Computed values

tetragonal RbCuMnTe$_{2}$ (I$\bar{4}$m2, no. 119), -1.2% uniaxial strain along [001] by GGA-PBEsol -> volume 27.4 Å³/atom
tetragonal InGa$_{2}$Al$_{2}$P$_{5}$ (I$\bar{4}$m2, no. 119) by GGA-PBEsol (remark: doubtful: it relaxed to a cell whose proportions differ from the given one's by over 8%) -> volume 21.2 Å³/atom
tetragonal CaMgTl$_{2}$Al (I$\bar{4}$m2, no. 119) by r²SCAN -> volume 25.5 Å³/atom
trigonal BaSi2 (P-3m1), +0.8% uniaxial strain along [11-20] by GGA-PBEsol -> volume 24.7 Å³/atom; vs experiment: unstrained BaSi2 (P-3m1): volume 25.20 Å³/atom (diffraction)
monoclinic Cs$_{2}$Rb$_{2}$TeSe (C2/c, no. 15), Imma order by GGA-PBEsol (remark: doubtful: it relaxed to a cell whose proportions differ from the given one's by over 8%) -> volume 48.7 Å³/atom
hexagonal LiAl$_{2}$B$_{6}$ (P6/mmm, no. 191) by AM05 -> volume 8.3 Å³/atom
monoclinic Pt$_{2}$SnGeSe$_{2}$ (P2$_{1}$, no. 4), -1.5% biaxial strain in the (001) plane by MACE-MPA-0 (machine-learned potential) -> volume 19.8 Å³/atom
tetragonal Ta$_{4}$N$_{5}$ (I4/m, no. 87), -3% biaxial strain in the (100) plane by PET-OMAD-S (machine-learned potential) -> volume 10.5 Å³/atom
tetragonal CuBiS$_{2}$ (I$\bar{4}$2d, no. 122) by HSE03 -> volume 24.8 Å³/atom; vs experiment: CuBiS2 (Pnma): volume 21.85 Å³/atom (diffraction)
hexagonal Ni$_{3}$Co (P6$_{3}$/mmc, no. 194), +1.2% biaxial strain in the (0001) plane by EAM (force field) -> volume 11.2 Å³/atom
LaCoO3 (R-3c), -1% biaxial strain in the (0001) plane by r²SCAN -> volume 10.9 Å³/atom; vs experiment: unstrained LaCoO3 (Pm-3m): volume 11.15 Å³/atom (diffraction)
monoclinic Mg$_{2}$CdZnS$_{4}$ (Cm, no. 8) by PET-MAD-S 1.6 (machine-learned potential) -> volume 22.5 Å³/atom
tetragonal Co$_{2}$Si$_{3}$ (P$\bar{4}$c2, no. 116) by r²SCAN -> volume 11.9 Å³/atom
monoclinic Mg$_{2}$CdZnTe$_{4}$ (C2, no. 5) by PET-OMat-S+D3(BJ) (machine-learned potential) -> volume 32.2 Å³/atom
orthorhombic Ag$_{3}$Cu$_{3}$Pt (Cmcm, no. 63) by PET-OMat-S (machine-learned potential) -> volume 14.9 Å³/atom
MnPd3PtNi3 (P-4m2) by r²SCAN (remark: doubtful) -> volume 13.4 Å³/atom